Computed values

MS-B86bl gives MgZr₂ (R3̄m) (remark: doubtful: it includes the strain energy of another functional's geometry) a formation energy per atom of 0.03 eV/atom.

MS-B86bl predicts that Ti₂Nb₂MoCo₃ (P4mm) (2:2 superlattice) has a density of states N(E) averaged over approximately EF ± 0.4 eV of 0.680 states/eV per atom, a degree of spin polarisation around EF of 35.84 % and a maximum local spin moment of 1.483 μ_B.

GGA-PBEsol predicts that AuInGeS4 (I-4) has a mean atomic volume of 22.1 Å^3/atom.

HISS predicts that MgHfZrIn (Pmma) (1:1 superlattice) has a density of states N(E) averaged over approximately EF ± 0.4 eV of 0.637 states/eV per atom.

r²SCAN predicts that ErPdAsP (P4/nmm) has a mean atomic volume of 18.4 Å^3/atom.

In experiments on Cr2N (P-31m), the volume is 9.97 Å³/atom (diffraction). GGA-PBEsol predicts that beta-Cr2N (P-31m) has a mean atomic volume of 9.3 Å^3/atom.

GGA-PBEsol predicts that Zr₆MnInBi (P6̄) has a formation energy per atom of -0.29 eV/atom.

r2SCAN+D3(BJ) predicts that CdHgO₂ (P2₁/c) (2:2 superlattice) has a mean nearest-neighbour (NN) distance of mercury for a coordination number of 2 of 2.097 Å and a mean nearest-neighbour (NN) distance of cadmium for a coordination number of 2 of 2.348 Å.

r²SCAN predicts that a nanosheet of NiTe (double layer, interlayer rotation 180°, Te over a subsurface Te site) has a density of states N(E) averaged over approximately EF ± 0.2 eV of 0.752 states/eV per atom.

r²SCAN gives Ir₂GaSn (P6̄m2) a formation energy per atom of -0.24 eV/atom.

TASK predicts that Nb₂S₃ (P2₁/m) (remark: doubtful: the cell's symmetry or starting geometry may have kept it from a lower structure) has a density of states N(E) averaged over approximately EF ± 0.4 eV of 0.426 states/eV per atom.

r2SCAN+D4 predicts that a nanosheet of LuOBr (parallel-stacked bilayer, Br on top of O) has an E_vac − E_CBM of 3.21 eV.

r2SCAN-L predicts that ZrTiPt₂Ni₂Cd₂ (P4̄m2) (2:2 superlattice) has a density of states N(E) averaged over approximately EF ± 0.4 eV of 0.709 states/eV per atom.

SCAN+rVV10 predicts that NbRuO4 (Pmn21) (2 + 2 superlattice) has a density of states N(E) averaged over approximately EF ± 0.4 eV of 0.366 states/eV per atom.

PET-OMat-S (machine-learned potential) gives NbWC₂ (Pmm2) (1:1 superlattice) a mean atomic volume of 11.1 Å^3/atom.

HSE gives Ta₂Cr₃Co (R3̄m) (remark: doubtful) a formation energy per atom of 0.38 eV/atom.

PET-MAD-S 1.6 (machine-learned potential) gives Hf₂InC (R3̄m) a formation energy per atom of -0.83 eV/atom.

LDA (VWN) gives KRuO3 (Pm-3m) a density of states N(E) averaged over approximately EF ± 0.4 eV of 0.746 states/eV per atom.

r²SCAN gives HfZrTi2Ge8 (Pmm2) (2 + 2 superlattice) a mean nearest-neighbour (NN) distance of zirconium for a coordination number of 10 of 2.886 Å.

GGA-PBEsol predicts that Cu₂AlB₂ (Cmmm) has a density of states N(E) averaged over approximately EF ± 0.4 eV of 0.299 states/eV per atom.

r²SCAN gives ScInN2 (P-4m2) (1 + 1 superlattice) a directional harmonic mean hole mass ⟨1/mh*⟩⁻¹ of 1.121 m₀, an isotropic shear modulus μ (Hill approximation) of 47.64 GPa, an E_VRH of 128.6 GPa, a Poisson's ratio from the Hill-averaged bulk and shear moduli of 0.350, a longitudinal wave speed cL in a polycrystal of 6.319 km/s and an isotropic aggregate VS of 3.035 km/s.

revTPSS predicts that TaNbRu₂Co₂Pt₂ (Pmmm) (1:1 superlattice) has a density of states N(E) averaged over approximately EF ± 0.4 eV of 0.732 states/eV per atom.

rev-vdW-DF2 gives ZrTiSe2S2 (Pm) (1 + 1 superlattice) a theoretical VBM–CBM gap of 0.00 eV.

r²SCAN gives AlB2-type VB₂ a density of states N(E) averaged over approximately EF ± 0.4 eV of 0.372 states/eV per atom.

EAM (force field) predicts that Fe₄Pt₆CoNi (P4/mmm) (1:1 superlattice) has a bulk modulus K of 216 GPa.

WC predicts that FeCoZnSi (P4/mmm) (1:1 superlattice) (remark: doubtful: it includes the strain energy of another functional's geometry) has a formation energy per atom of -0.31 eV/atom.

GGA-PBEsol predicts that Ti₄CrWAl₂Ga₂ (Pm) (4:4 superlattice) has a volumetric mass density of 6.606 g cm⁻³, an average distance from each atom to its closest neighbor of 2.559 Å, a lattice parameter along the a axis of 6.787 Å, a b-axis lattice constant of 3.383 Å, a lattice parameter c of 13.59 Å and an angle β between the conventional lattice vectors a and c of 90.07 °.

HISS+SOC gives Nb2Ir3Ru3 (P-3m1) (2 + 2 superlattice) a density of states N(E) averaged over approximately EF ± 0.4 eV of 0.595 states/eV per atom.

r²SCAN gives TaIr₅ (C2/m) a mean nearest-neighbour (NN) distance of iridium for a coordination number of 12 of 2.750 Å.

GGA-PBEsol predicts that Zr₂WGe₂ (P4/mbm) has a mean atomic volume of 17.4 Å^3/atom.

In experiments on Ti3Al (P63/mmc), the formation enthalpy is -96 kJ/mol. GGA-PBEsol predicts that Ti3Al (P63/mmc) has a formation energy per atom of -0.29 eV/atom.

r²SCAN predicts that TiTaRuNi₃ (R3m) has a mean atomic volume of 13.1 Å^3/atom.